Simulation summary

With PBEsol, we obtain for monoclinic ordered PbTe0.5S0.5 in Cm, No. 8 a volume of 30.3 Å³/atom.

With SevenNet-l3i5 (machine-learned potential), we obtain for delafossite ScAgO2 a volume of 14.2 Å³/atom.

Calculations on Al3PAsSb in P3m1 with PBE+D3 yield a volume of 24.3 Å³/atom.

With r²SCAN, we obtain for orthorhombic HfSi2 (hafnium disilicide) in Fddd, No. 70 a volume of 16.0 Å³/atom. When HfSi2 (Cmcm) is measured, the volume is 16.23 Å³/atom (diffraction).

Calculations on orthorhombic Y2TaNbO8 in Immm, No. 71 with PBEsol yield a volume of 13.1 Å³/atom.

With r²SCAN, we obtain for trigonal TiNb2CN2 in P3m1, No. 156 (-2.4% uniaxial strain along [11-20]) a volume of 10.4 Å³/atom.

With PBE+rVV10L, we obtain for Ni2GeSi in Pmc21 a volume of 12.9 Å³/atom.

With PBE, we obtain for hcp lithium metal a volume of 20.1 Å³/atom. When Li (P63/mmc) is measured, the volume is 21.34 Å³/atom (78 K, diffraction).